[GAM] NiAuBi3 (space group P2_1/m, #11): volume = 27.9 Å³/atom
[r2SCAN] YAu2Zn3 (space group P6/mmm): energy of formation = -0.54 eV/atom
[PBEsol] Zr4Te3Se (space group C2): volume = 22.5 Å³/atom
[PBEsol] LiZrRhSi (space group F-43m, #216): mean electron mass = 0.45 m_e
[PBEsol] Hf3MoCN3 (space group Amm2): density of states within about 0.2 eV of the Fermi level = 0.330 states/eV per atom
[HSEsol] In3Al2GaP5Bi (space group Cm, #8): volume = 24.1 Å³/atom
[OFR2] Ru2Ga3 (space group I4/mmm), +1.5% uniaxial strain along [100]: density of states within about 0.2 eV of the Fermi level = 0.391 states/eV per atom, energy relative to the unstrained cell = 1.315 meV/atom, uniaxial stress, positive in tension = 3.378 GPa
[PBEsol] TaPd6Zn (space group P4/mmm, #123): volume = 14.6 Å³/atom
[r2SCAN] In5GaAs6 (space group P-4m2, #115): density = 5.503 g/cm³, mean distance to the nearest neighbour = 2.603 Å, lattice constant a = 4.266 Å, lattice constant c = 18.13 Å, mean distance from the As site to its 4 nearest neighbours = 2.615 Å
[PET-MAD-S 1.6 (machine-learned potential)] ordered ZnS0.6Te0.4 (space group I-4m2, #119): shear modulus (Hill average) = 30.12 GPa, Young's modulus (Hill average) = 77.78 GPa, elastic constant C11 = 111.7 GPa, elastic constant C12 = 27.98 GPa, elastic constant C13 = 49.21 GPa, elastic constant C33 = 83.22 GPa
[LDA] Ga2Te3 (space group Imm2): volume = 29.4 Å³/atom
[evGW0@PBEsol] Na2InSbI6 (space group R3, #146): calculated band gap = 2.20 eV
[PBEsol] ZrCoBi (space group F-43m), -1% uniaxial strain along [110]: volume = 19.2 Å³/atom
[HSE06] ZrTi2N3 (space group P4/mmm, #123): density of states within about 0.4 eV of the Fermi level = 0.317 states/eV per atom
[PBEsol] AgCu2Pt (space group Ama2, #40): phonon-limited resistivity at 300 K = 3.8 μΩ cm
[DD-RSH-CAM] Y4TeSe3F4 (space group Cm, #8): calculated band gap = 2.34 eV
[rVV10] YTeBr (space group Pmmn, #59): calculated smallest direct gap = 1.315 eV
[HSE06] Ga2Se3 (space group Cc, #9), same cell size and shape as Ga2S3: calculated smallest direct gap = 2.122 eV; vs lab value: unstrained Ga2Se3 (β, Cc): band gap = 1.98 eV (300 K, electrical)
[CAM-B3LYP] zinc-blende ZnTe, under uniaxial strain of +1.5% in the [111] direction, other dimensions fixed: calculated band gap = 4.61 eV; vs lab value: unstrained ZnTe (F-43m): band gap = 2.26 eV
[SevenNet-0 (machine-learned potential)] RuAg3 (space group P-6m2, #187) (remark: without LO-TO splitting): top optical phonon = 206 cm-1
[LDA] CoSe (space group P6_3/mmc, #194): density of states within about 0.2 eV of the Fermi level = 0.860 states/eV per atom, mean Fermi velocity = 3.610 10⁵ m/s
[HSE06] MgZnCd2S2Se2 (space group Pm): bulk modulus = 57 GPa
[EAM (force field)] PdAg5 (space group Cmmm, #65), biaxially strained by +2.4% in the (100) plane: lowest optical phonon at the zone centre (negative if imaginary) = 76.35 cm⁻¹
[HSE06] W2RuCuAl8 (space group P312, #149): calculated band gap = 0.00 eV
[optPBE-vdW] K2H6GeO6 (space group R-3, #148): volume = 10.0 Å³/atom
[LDA] YScO2H2 (space group P-4m2, #115): volume = 10.5 Å³/atom
[PET-OMat-S (machine-learned potential)] CaPdCuP2 (space group I-4m2, #119): lowest optical phonon at the zone centre (negative if imaginary) = 83.49 cm⁻¹
[MACE-MPA-0 (machine-learned potential)] MnCo5Sb (space group P4/mmm, #123): bulk modulus = 130 GPa
[rev-vdW-DF2] MgAl2Se4 (space group R-3m), on the lattice of MgAl2S4: mean distance to the nearest neighbour = 2.338 Å, mean distance from the Se site to its first shell of neighbours = 2.366 Å
[PBEsol] MnIr2 (space group Cmmm, #65): volume = 13.2 Å³/atom
[HSE06] Mo2B (space group P-31m, #162): energy of formation = -0.13 eV/atom; vs lab value: Mo2B (tetragonal, I4/mcm): formation enthalpy = -106.8 kJ/mol, or -0.369 eV/atom
[r2SCAN+rVV10] HfVS2Te2 (space group P-3m1), on the lattice of HfSnS2Te2: net moment = 0.19 μB/atom